Compound  Symmetry  Theory  Remark  Result  experimental value
orthorhombic MgGeN2  Pna21  r²SCANh  -  computed minimum direct band gap 4.14 eV; computed E_gap with SO coupling 4.14 eV; mass density 4.45 g/cm³; energy above the convex hull of competing phases -255 meV/atom  density = 4.41 g/cm³ (X-ray density, X-ray powder diffraction); MgGeN2 (Pna21): band gap = 4.28 eV (film, optical transmittance)
pyrochlore calcium pyrotantalate(111) surface  -  r²SCAN  -  surface formation energy 1.57 J m-2  -
Mo2NiB2  Immm  PBEsol  -  ΔH_f -0.55 eV/atom  -
Ag₂Au₃  No. 83  r²SCAN  -  mass density 15.41 g/cm³; energy above the convex hull of competing phases 0 meV/atom; crystal binding energy relative to isolated atoms 3.27 eV/atom; density of states at the Fermi level 0.25 per eV per atom  -
MgSc₁₆Ge₇Se₃₂(100) surface  No. 215  r²SCAN  may be polar  surface formation energy 0.56 J m-2  -
Ca₃MgTe₄  No. 166  r²SCAN  -  mass density 4.40 g/cm³; energy above the convex hull of competing phases 31 meV/atom; crystal binding energy relative to isolated atoms 3.81 eV/atom  -
AgHg₂BSe₄  No. 121  r²SCAN+rVV10  -  computed minimum direct band gap 0.49 eV  -
Mg₂TeS  No. 122  r²SCAN+rVV10  -  modulus of elasticity in shear 16 GPa; E 44 GPa  -
CdHf6N4  Cmcm  r²SCAN  -  mass density 13.21 g/cm³; energy above the convex hull of competing phases 109 meV/atom; crystal binding energy relative to isolated atoms 6.66 eV/atom; density of states at the Fermi level 0.31 per eV per atom  -
KAgPS₃  No. 12  r²SCAN+rVV10  -  bulk modulus B 27 GPa  -
CuHg₂AlSe₄  No. 82  r²SCAN+rVV10  -  bulk modulus B 63 GPa  -
Nb₃Cu₂(001) surface  No. 139  PBEsol  -  work function Φ 4.68 eV  -